Calculated properties

Cl4Si in #217, at 1 GPa / PBEsol+D3(BJ) / orientationally averaged effective hole mass (harmonic average): 1.523 mₑ
calcite-type AlBO3 / RS-DDH / calculated smallest direct gap: 9.388 eV / median of the energy distribution of optical transitions: 17.42 eV
BrCs2F6Fe in #139, -2.4% strain applied along the [110] axis / PBEsol / calculated energy gap: 0.15 eV
GeRh4Sc2Sn in #129 / r²SCAN / heat of formation: -0.93 eV atom⁻¹
Ba2GaAgO4 in P4/mmm / HSE06 / C33: 142.5 GPa / C44: 22.17 GPa / ν (Hill average): 0.327 / longitudinal sound velocity v_l (polycrystalline): 4.701 km s⁻¹ / polycrystalline transverse sound velocity: 2.386 km s⁻¹ / elastic-constant Debye temperature T_D: 312.9 K
Ag4Au5Bi in #156 / r²SCAN+SOC / mean density of states in a window of roughly ±0.2 eV centred on E_F: 0.292 states/eV per atom
Ge2Sb4SeTe7 in Pm, +3.38% shear strain between [010] and [001] / evGW@r²SCAN (remark: doubtful) / calculated energy gap: 0.41 eV
GeNi9Pt2 in #139, ordered, space group I4/mmm, 67% unlike pairs / PBEsol / volume: 11.4 Å^3/atom
Nb3Ta2Te4 in #8 / PBEsol / cell parameter a: 14.48 Å / lattice parameter b: 3.634 Å / lattice parameter c: 10.24 Å / density: 10.03 g/cm^3 / average nearest-neighbor distance ⟨d_NN⟩: 2.777 Å / angle β between the conventional lattice vectors a and c: 135.0 deg
Al6Eu2MgZn in #21 / HSE06 / mean density of states in a window of roughly ±0.2 eV centred on E_F: 0.219 states/eV per atom / spin polarisation near the Fermi level: -0.81 % / maximum atom-resolved spin moment: 6.985 μ_B
Br6CaCr in #148 / r²SCAN (remark: doubtful: two programs disagree under PBEsol) / cell parameter a: 6.692 Å
C4Cr2TaZr in #10, lattice parameters set to Cr2TaNbC4 values / r²SCAN / calculated energy gap: 0.00 eV
O2V(R), under +2.25% shear between [110] and [001] / mBEEF / calculated energy gap: 0.00 eV [measured: unstrained VO2 (monoclinic, P21/c): band gap 0.7 eV (low-temperature semiconducting phase)]
Br4Rb2S in #139, under +3% shear between [100] and [001] / r²SCAN (remark: doubtful) / electron effective mass: 0.72 mₑ
Al6Co2IrRh2Ru in #42 / HSEsol (remark: doubtful: it includes the strain energy of another functional's geometry) / E − E(Pmm2 order, 33% unlike pairs): -10.06 meV/atom
NbSeTe3W in #156 / r²SCAN+rVV10 / volume: 25.2 Å^3/atom
DyEu2Fe6Sn5 in #71 / PBE+U / volume: 20.4 Å^3/atom
Zn2LaSi2 in P4/mmm / r²SCAN / volume: 18.7 Å^3/atom
stannite CdCu2S4Sn / WC / calculated energy gap: 0.00 eV [measured: band gap 1.38 eV (tetragonal)]
Bi2Ir2O7 pyrochlore, under biaxial strain of +0.75% in the (111) plane / WC / volume: 12.6 Å^3/atom
Bi2EuMg in #139 / PBEsol / B_0: 38 GPa
CH3Cl3Sn in Pnma, at 3 GPa / rVV10 / volume: 16.1 Å^3/atom [measured: CH3Cl3Sn (Pnma) at ambient pressure: volume 20.38 Å³/atom (293 K, diffraction)]
AgCr4HgSe8 in #216 / PET-OMat-S (machine-learned potential) / longitudinal sound velocity v_l (polycrystalline): 3.834 km s⁻¹ / polycrystalline transverse sound velocity: 1.786 km s⁻¹ / elastic-constant Debye temperature T_D: 212.2 K
SeSr4Te3 in #65, +2.4% axial strain along [100] at fixed cross-section / MVS (remark: doubtful) / electron effective mass: 0.37 mₑ
NTa in #194, at 1.5 GPa / r²SCAN / cell parameter a: 2.902 Å / lattice parameter c: 5.895 Å / density: 15.06 g/cm^3 / average nearest-neighbor distance ⟨d_NN⟩: 2.232 Å / mean distance between the tantalum site and the 6 closest atoms: 2.232 Å [measured: NTa (P63/mmc) at ambient pressure: a = 3.048, c = 4.918 Å (diffraction); NTa (hexagonal, P-62m) at ambient pressure: density 14.1 g/cm³ (directly measured, not X-ray density)]
CoF6W in #148 / CHGNet 0.3.0 (machine-learned potential) / lowest optical phonon frequency at Γ (imaginary shown as negative): 67.65 cm⁻¹
Hf5Mn4Co in P4/mmm / MACE-MPA-0 (machine-learned potential) (remark: without LO-TO splitting) / highest optical phonon frequency at Γ: 217 cm⁻¹
MoNb6Pd in #139, under biaxial strain of -1.5% in the (110) plane / r²SCAN / volume: 17.1 Å^3/atom
Sb2Se2Te in #166, +1% strain applied along the [11-20] axis / LDA / calculated energy gap: 0.00 eV
Sr3Al2In4 in C2/m / HSEsol / volume: 28.2 Å^3/atom
Mo3S2Se4 in Cm, +2.25% biaxial strain in the (001) plane / r²SCAN+D3(BJ) / cell parameter a: 13.17 Å / lattice parameter b: 3.333 Å / lattice parameter c: 9.899 Å / density: 6.073 g/cm^3 / average nearest-neighbor distance ⟨d_NN⟩: 2.454 Å / minimum first-shell coordination distance d_min of Se: 2.515 Å
Al5As2PSb2 in #119 / WC (remark: doubtful: it includes the strain energy of another functional's geometry) / heat of formation: -0.32 eV atom⁻¹